Simulation summary

## Co3In2O2 (R-3m)
PBEsol results
net magnetic moment μ: 0.1 Bohr magnetons per atom

## marcasite CrSb2
LDA results
remark: not the ground state
net magnetic moment μ: 0.7 Bohr magnetons per atom
measured: CrSb2 (I4/mcm): saturation moment per atom 0.4 μB (saturation moment)

## La2MoN2O2 (P-6m2), at 2.5 GPa
r²SCAN results
net magnetic moment μ: 0.2 Bohr magnetons per atom

## CoNi3 (I4/mmm), uniaxial strain ∥ [001]: +2%
PBEsol results
net magnetic moment μ: 0.9 Bohr magnetons per atom
measured: unstrained CoNi3 (alloy, Fm-3m): saturation moment per atom 0.9625 μB (magnetic induction)

## CoPt (R-3m)
LDA results
net magnetic moment μ: 1.0 Bohr magnetons per atom
measured: CoPt (L1_0, P4/mmm): saturation moment per atom 0.95 μB (sample only partially ordered, neutron diffraction)

## AgIr3Ni2 (P3m1), cell parameters taken from RuIr3Ni2
PBE results
net magnetic moment μ: 0.2 Bohr magnetons per atom

## V3Fe3Sn2 (P-6m2), +1.5% uniaxial strain along [0001]
PBE results
net magnetic moment μ: 0.7 Bohr magnetons per atom

## FeAlF5 (Immm)
PBEsol results
net magnetic moment μ: 0.6 Bohr magnetons per atom

## Ba2TaRuO6 (P4/mmm), uniaxial strain ∥ [100]: -3%
PBEsol results
net magnetic moment μ: 0.0 Bohr magnetons per atom

## PtCoSi (Pm), cell parameters taken from PtPdSi
PBEsol results
net magnetic moment μ: 0.3 Bohr magnetons per atom

## NiO8Cl2, 2D form, in-plane ε_xx = ε_yy = +1%
HSE06 results
net magnetic moment μ: 0.2 Bohr magnetons per atom

## Hf3Co3Ge2Si (P21/m)
PBE results
net magnetic moment μ: 0.0 Bohr magnetons per atom

## L10 NiFe (P4/mmm), -1.5% uniaxial strain along [001]
PBE results
net magnetic moment μ: 1.6 Bohr magnetons per atom
measured: unstrained NiFe (alloy, Fm-3m): saturation moment per atom 1.64 μB (magnetic induction)

## CoAg2Al (P3m1), uniaxial strain ∥ [11-20]: +0.75%
PBEsol results
remark: doubtful
net magnetic moment μ: 0.3 Bohr magnetons per atom

## ZrVS4, 2D form
PBE results
net magnetic moment μ: 0.2 Bohr magnetons per atom

## full-Heusler Co2FeAl, uniaxial strain ∥ [001]: +1%
WC results
net magnetic moment μ: 1.2 Bohr magnetons per atom
measured: unstrained Co2FeAl (Heusler, Fm-3m): saturation moment per atom 1.3 μB (polycrystal, 4.2 K, SQUID magnetometry)

## CaRuO2S (P4/mmm), cell parameters taken from SrRuO2S
r²SCAN results
remark: doubtful
net magnetic moment μ: 0.2 Bohr magnetons per atom

## Mn3Fe3Ga2 (Amm2)
LDA results
net magnetic moment μ: 1.1 Bohr magnetons per atom

## VSe2 (P-3m1), +0.75% biaxial strain in the (0001) plane
PBE+D3(BJ) results
net magnetic moment μ: 0.0 Bohr magnetons per atom

## LaCoAsO (P4/nmm), at 4 GPa
r²SCAN results
net magnetic moment μ: 0.1 Bohr magnetons per atom
measured: LaCoAsO (P4/nmm) at ambient pressure: saturation moment per atom 0.0875 μB (polycrystal, SQUID magnetisation extrapolated to 0 K)

## PdPtNi2 (R-3m)
WC results
net magnetic moment μ: 0.5 Bohr magnetons per atom

## Fe2Mn (I4/mmm)
PBE results
remark: doubtful
net magnetic moment μ: 0.7 Bohr magnetons per atom

## Cd3MnSe4 (Pmm2)
r2SCAN+rVV10 results
net magnetic moment μ: 0.0 Bohr magnetons per atom

## Fe3CoNi2 (Pmmm), pressure: 5 GPa
PBE results
net magnetic moment μ: 1.7 Bohr magnetons per atom